Computed values

At the DFT (LDA) level, Ba2IKO6 (space group R-3) (remark: doubtful: it includes the strain energy of another functional's geometry) shows an energy of formation of -2.1 eV per atom. According to DFT (r2SCAN), Ca2GeSiSr2 (space group P-4m2) has a bulk modulus of 34 GPa. At the hybrid DFT (HSE06) level, Mg2Cd2HgTe5 (space group Cm) shows a computed band gap of 1.7 eV. At the DFT (r2SCAN) level, Cr3Si-type Mo3Si (+3% biaxial strain parallel to (001), zero out-of-plane strain) shows a mean distance to the nearest neighbour of 2.554 Å, a shortest distance from Si to its first shell of neighbours of 2.748 Å and a longest distance from Si to its first shell of neighbours of 2.817 Å. According to DFT-PBEsol, Au5Ta (space group Cmmm) has an energy of formation of 0.0 eV per atom. According to r2SCAN+D3(BJ), Bi2SSb2Te5 (space group P2/m) has a volume of 33 Å³ per atom. According to PET-OMat-S (machine-learned potential), CFe2Ge2ScY (space group Cm) has a volume of 15 Å³ per atom. At the HLE17 level, Pb2SSnSrTe3 (space group Pm) shows a mean electron mass of 0.36 electron masses. At the DFT (r2SCAN) level, Al5CoNi3Pt (space group I4mm) shows an energy of formation of -0.7 eV per atom. At the MACE-MPA-0 (machine-learned potential) level, LuNbO6Sr2 (space group C2/m) shows a volume of 14 Å³ per atom. According to hybrid DFT (HSE06), Mo4S3Te5 (space group Cm) (+3% shear, axes [001] and [010]) has a computed smallest direct gap of 1.386 eV. According to mBEEF, Ag2Au9Co (space group C2/m) has a density of states within about 0.4 eV of the Fermi level of 0.347 states/eV per atom, a spin polarisation near the Fermi level of -25.66 % and a largest spin moment on one atom of 2.169 μB. At the DFT-PBEsol level, CoFePt (space group P63/mmc) shows a lowest optical phonon at the zone centre (negative if imaginary) of 96.38 cm⁻¹. According to TM, 2H-CuO2Sc has a volume of 13 Å³ per atom. When CuO2Sc (P63/mmc) is measured, the volume is 12.78 Å³/atom (11 K, diffraction). According to DFT (r2SCAN), BaCaCu8P4 (space group C2/m) (+1.5% biaxial strain parallel to (100), zero out-of-plane strain) has a density of states within about 0.4 eV of the Fermi level of 0.335 states/eV per atom, an energy relative to the unstrained cell of 3.742 meV/atom and a mean in-plane stress, positive in tension of 2.410 GPa. At the hybrid DFT (HSE06) level, vacancy-ordered double perovskite Br6Cs2Te shows a computed band gap of 2.8 eV. In the lab, it shows an optical gap of 2.2 eV (optical). At the DFT (LDA) level, Br4CsLi2Tl (space group I-42m) shows a hole mass (harmonic mean over directions) of 1.497 m_e. According to MACE-MPA-0 (machine-learned potential), AgTi3 (space group Pm-3m) has a lowest optical phonon at the zone centre (negative if imaginary) of 135.0 cm⁻¹. According to PET-OMat-S (machine-learned potential), Co2Si6Ti (space group P-3m1) (remark: without LO-TO splitting) has a top optical phonon of 396 cm⁻¹. At the PET-OMat-S (machine-learned potential) level, As3P2SbY6 (space group Cm) shows an energy of formation of -1.5 eV per atom. At the DFT-PBEsol level, As3PRu2 (space group Pm) (ε_biax = +2.4% in the (001) plane) shows an energy relative to the unstrained cell of 20.87 meV/atom and a mean in-plane stress, positive in tension of 8.574 GPa. According to hybrid DFT (HSE06), AgAlGeO4 (space group I-4) (ε_biax = -2.4% in the (001) plane) has a computed band gap of 2.2 eV. According to PET-MAD-S 1.6+D3(BJ) (machine-learned potential), N (space group R-3c) has a volume of 21 Å³ per atom. According to OFR2, AsBa2GaPd6 (space group R-3m) (uniaxial strain ε = -0.5% along [0001]) (remark: doubtful: the average over energy may be far from the value at the Fermi level itself, and can even change the other way) has a density of states within about 0.2 eV of the Fermi level of 0.319 states/eV per atom.